{"formula": "BaZn2", "sg": "Imma", "xc": "MS-B86bl", "electronic density of states near the Fermi level (within about 0.4 eV) [states/eV per atom]": 0.652}
{"formula": "PdNb2S6", "sg": "C2/m", "case": "W_Nb defect, 1/6 substitution", "xc": "TM", "remark": "doubtful: it includes the strain energy of another functional's geometry", "substitution energy [eV]": 1.58}
{"formula": "sulphotsumoite (Bi3Te2S)", "case": "W_Bi defect (next to 3 S), doped with 16.7% tungsten", "xc": "LDA (VWN)", "remark": "doubtful", "total spin moment per cell [μB]": 0.000, "max. atomic spin moment ms [μB]": 0.000}
{"formula": "CsSnSb", "sg": "P63mc", "case": "(11-20) face, film thickness 9.0 Å", "xc": "WC", "remark": "doubtful: it includes the strain energy of another functional's geometry", "specific surface energy [J/m2]": 0.42}
{"formula": "LaIrRhSnP", "sg": "P4/nmm", "xc": "HSE12", "electronic density of states near the Fermi level (within about 0.2 eV) [states/eV per atom]": 0.263}
{"formula": "SnTiO3", "sg": "P21/m", "case": "(010) face, film thickness 5.6 Å", "observed": "bulk SnTiO3 (R-3): band gap 1.82 eV (powder, diffuse reflectance)", "xc": "DFT (r2SCAN)", "computed VBM–CBM gap [eV]": 2.64}
{"formula": "InGa3As2Sb2", "sg": "C2", "case": "Cd_Ga defect (site 2 of 2), 1/12 substitution", "xc": "DFT (r2SCAN)", "substitution energy [eV]": 0.79}
{"formula": "zircon lutetium vanadate", "case": "(100) face, film thickness 10.5 Å", "xc": "MS-PBEl", "remark": "doubtful: it includes the strain energy of another functional's geometry", "specific surface energy [J/m2]": 0.49}
{"formula": "chalcopyrite silver thioaluminate", "observed": "band gap 3.19 eV (the energy of the direct band-edge exciton, at 300 K, by thermoreflectance spectroscopy, on a single crystal)", "xc": "DD-PBE0", "computed largest energy gap near the Fermi level [eV]": 3.235, "computed highest occupied to lowest unoccupied eigenvalue gap [eV]": 3.235}
{"formula": "TaPtAl", "sg": "F-43m", "case": "(110) face, film thickness 10.6 Å", "xc": "PET-OMat-S (machine-learned potential)", "specific surface energy [J/m2]": 2.21}
{"formula": "YCu4P2", "sg": "P42/mnm", "case": "(001) face, film thickness 7.5 Å", "xc": "DFT (r2SCAN)", "mean distance to the closest neighbouring atom [Å]": 2.365, "slab thickness d between the centres of the outermost atoms [Å]": 5.774, "minimum interatomic distance [Å]": 2.280}
{"formula": "SrPd4Si4", "sg": "I4/m", "case": "(100) face, film thickness 8.3 Å", "xc": "HISS", "electronic density of states near the Fermi level (within about 0.2 eV) [states/eV per atom]": 0.171}
{"formula": "Hg2Mo2O7", "sg": "P2/c", "case": "Nb_Mo defect, 1/8 substitution", "xc": "hybrid DFT (HSE06)", "computed highest occupied to lowest unoccupied eigenvalue gap [eV]": 0.000}
{"formula": "RhAuIn4", "sg": "P4/mmm", "case": "(101) surface, 3.7 Å film", "xc": "hybrid DFT (HSE06)", "electronic density of states near the Fermi level (within about 0.2 eV) [states/eV per atom]": 0.525}
{"formula": "GdCu4In", "sg": "F-43m", "case": "Cu_In^{0} defect, supercell of 24 atoms", "xc": "PBEsol+SOC", "remark": "doubtful", "total spin moment per cell [μB]": 28.26, "max. atomic spin moment ms [μB]": 6.759, "maximum on-site orbital magnetic moment (absolute value) [μB]": 0.047}
{"formula": "HfZr3Sb2As2", "sg": "P3m1", "case": "Sb_i^{0} defect, supercell of 32 atoms", "xc": "DFT (PBEsol)", "electronic density of states near the Fermi level (within about 0.4 eV) [states/eV per atom]": 0.389}
{"formula": "Ta3Mo", "sg": "P21/m", "case": "(010) face, film thickness 4.6 Å", "xc": "r²SCAN+D3(BJ)+SOC", "WF [eV]": 4.63}
{"formula": "Cd2Zn4STeSe4", "sg": "Cm", "xc": "revPBE0", "computed VBM–CBM gap [eV]": 2.35}
{"formula": "SnGe", "sg": "Cm", "case": "Ge_Sn^{0} defect (next to 3 Ge and 1 Sn), supercell of 36 atoms", "xc": "BEEF-vdW", "electronic density of states near the Fermi level (within about 0.4 eV) [states/eV per atom]": 0.102}
{"formula": "MgCrAlO4 spinel", "sg": "Imma", "xc": "DFT (r2SCAN)", "highest phonon frequency at q = 0 for the cell used in the calculation [cm-1]": 747.4, "max. atomic spin moment ms [μB]": 2.475}
{"formula": "CsHg2TlTe2Se2", "sg": "C2", "xc": "mTASK", "median ħω of optical transitions [eV]": 4.842}
{"formula": "ScCoGe", "case": "film with its surfaces parallel to the (10-10) planes, thickness ≈ 11 Å, indices referred to the ordered cell, Hf substituted for the outermost Sc", "xc": "DFT (LDA)", "remark": "doubtful", "net magnetization [μB per atom]": 0.00}
{"formula": "SrMgIrO6", "sg": "P312", "case": "(11-20) face, film thickness 7.8 Å", "xc": "DFT (PBEsol)", "computed VBM–CBM gap [eV]": 0.00}
{"formula": "Sr2Pd", "sg": "I4/mcm", "case": "(100) face, film thickness 7.4 Å", "xc": "hybrid DFT (HSE06)", "remark": "doubtful: it includes the strain energy of another functional's geometry", "specific surface energy [J/m2]": 0.28}